ordered GaP0.8Sb0.1As0.1 (Pm, monoclinic) by GFN1-xTB (tight binding) => volume 23.2 Å³/atom
tetragonal perovskite lead titanium oxide, +0.8% biaxial strain in the (001) plane by PBE (remark: doubtful: it relaxed to a cell whose proportions differ from the given one's by over 8%) => volume 14.1 Å³/atom; vs measured: unstrained PbTiO3 (P4mm): volume 12.66 Å³/atom (90 K, diffraction)
C3Sn (R3m) by PBE => volume 11.1 Å³/atom
Ba2SnTiO6 (P4/mmm) by PBEsol => volume 13.3 Å³/atom
L12 Pd3Fe (Pm-3m, cubic) by PBEsol => volume 14.0 Å³/atom
gamma-magnesium orthogermanate by MACE-MPA-0 (machine-learned potential) => volume 10.5 Å³/atom; vs measured: volume 10.01 Å³/atom (diffraction)
ordered MgZr0.5Ti0.5O3 (P4/mmm, tetragonal) by SevenNet-l3i5 (machine-learned potential) => volume 12.7 Å³/atom
ordered W0.25Mo0.75S2 (Pmm2, orthorhombic) by PBE+D3(BJ) => volume 17.3 Å³/atom